Simulation summary

Crystal; Space group; System; Theory; Remark; Result; observed
ZrTaOs₂; Pm-3m; -; DFT-r2SCAN; -; net spin moment 0.00 μB/atom; -
Hf₆Zr₂C; Fm-3m; -; DFT-r2SCAN; -; average volume per atom 20.6 Å^3/atom; -
CoRhZrTe₆; Pm; -; r2SCAN+rVV10; -; "maximum local magnetic moment 1.39 μB; magnitude of the spin polarisation of the Fermi-level density of states 33 %"; -
CdIn₂GeAs₄; P-42m; -; r2SCAN+rVV10; -; ΔEf -0.20 eV per atom; -
Ba₂SnO₃; P2₁/c; -; DFT-r2SCAN; -; "calculated density 5.90 g/cm3; energy relative to competing phases -7 meV atom⁻¹; atomization energy per atom 5.10 eV per atom"; -
Sc₂SnSiSe₆; P-1; -; r2SCAN+rVV10; -; "calculated density 4.03 g/cm3; energy relative to competing phases 48 meV atom⁻¹; atomization energy per atom 4.48 eV per atom"; -
TiRuTeO₇; Pmn2₁; -; r2SCAN+rVV10; -; ΔEf -1.60 eV per atom; -
TiCrGe; P-62m; double counting: fixed, kelvin: 600; PBEsol+DMFT at 600 K with a fixed double counting, paramagnetic; -; "DMFT-calculated electronic gap of the paramagnet 0.0 eV; ratio of the DMFT effective mass to the band mass 2.00; Sommerfeld parameter γ per f.u. in dynamical mean-field theory (DMFT) 26.4 mJ/(mol K²); maximum persistent local magnetic moment along one axis in the paramagnetic state (DMFT) 1.10 μB; max. local √⟨m_z²⟩ (DMFT) 2.28 μB"; -
LiBa3RuMoO9; P-3m1; -; r2SCAN+U+rVV10; -; ΔEf -2.50 eV per atom; -
WCo3; P-6m2; (20-21) surface; DFT-r2SCAN; -; surface formation energy 2.09 J/m²; -
Hf5ZrNb2Mn11; Pm; -; DFT-r2SCAN; the magnetic order is undecided; net spin moment 0.09 μB/atom; -
germanium-III; -; -; r2SCAN, harmonic; -; "minimum optical phonon frequency at q = 0 (r2SCAN, imaginary given as negative) 60 cm^-1; max. phonon frequency at q = 0 (r2SCAN, without NAC) 285 cm^-1; lowest r2SCAN phonon frequency at zone-boundary points q = G/2 (negative if imaginary) 56 cm^-1; most negative vibrational frequency with the r2SCAN meta-GGA (0 if all frequencies are real) 0 cm^-1; maximum phonon energy ħω_max (r²SCAN) 285 cm^-1; mean phonon wavenumber at the r²SCAN level 175 cm^-1"; Ge (diamond, Fd-3m): highest zone-centre phonon 300.6 cm⁻¹ (Raman)
FeCr₂O₆; P4₂/mnm; -; r2SCAN+U; -; "maximum local magnetic moment 3.92 μB; saturation magnetization 0.27 T; magnitude of the spin polarisation of the Fermi-level density of states 100 %; energy of the lowest non-ferromagnetic order relative to the ferromagnetic state -13.3 meV per magnetic atom"; -
NaNiMn₁₂Fe₃W₆O₃₆; P1; -; r2SCAN+U; -; ΔEf -2.02 eV per atom; -
Hf₆MnCo₉Si₂; P-3m1; -; DFT-r2SCAN; -; "modulus of elasticity in shear 90 GPa; Young's modulus 232 GPa"; -
K₄Mg₂OsNbO₆F₆; I4/mmm; -; r2SCAN+rVV10; -; "maximum local magnetic moment 1.13 μB; saturation magnetization 0.00 T; energy of the lowest non-ferromagnetic order relative to the ferromagnetic state -90 meV per magnetic atom"; -
Y₂MnCoSn₂; P2₁/m; -; DFT-r2SCAN; -; "maximum local magnetic moment 4.00 μB; saturation magnetization 0.00 T; magnitude of the spin polarisation of the Fermi-level density of states 0.00 %; energy of the lowest non-ferromagnetic order relative to the ferromagnetic state -81 meV per magnetic atom"; -
MnFeXeF₈; P2/m; -; r2SCAN+rVV10; -; "calculated density 3.45 g/cm3; energy relative to competing phases 64 meV atom⁻¹; atomization energy per atom 3.59 eV per atom; DOS at the Fermi level 0.00 per eV per atom"; -
Os₃CuAl₆; P4/mmm; (111) facet; DFT-r2SCAN; -; work function 4.65 eV; -
MgMnScO₄; P31m; -; r2SCAN+U; -; ΔEf -2.98 eV per atom; -
indium monoselenide (InSe); I4/m; -; DFT-r2SCAN; -; r2SCAN electronic dielectric constant 6.94; InSe (layered, R3m): electronic permittivity 7 (along c, reflectivity)
NiCuCd₂Zn₂; C2/m; -; r2SCAN+rVV10; -; "calculated density 9.10 g/cm3; energy relative to competing phases 35 meV atom⁻¹; atomization energy per atom 2.61 eV per atom; DOS at the Fermi level 0.40 per eV per atom"; -
Mn₂O(PO₄); C2/c; -; r2SCAN+U; -; "maximum local magnetic moment 4.17 μB; saturation magnetization 0.00 T; energy of the lowest non-ferromagnetic order relative to the ferromagnetic state -20 meV per magnetic atom"; -
alpha-boron trioxide; -; -; DFT-r2SCAN; -; average volume per atom 9.2 Å^3/atom; volume 9.05 Å³/atom (diffraction)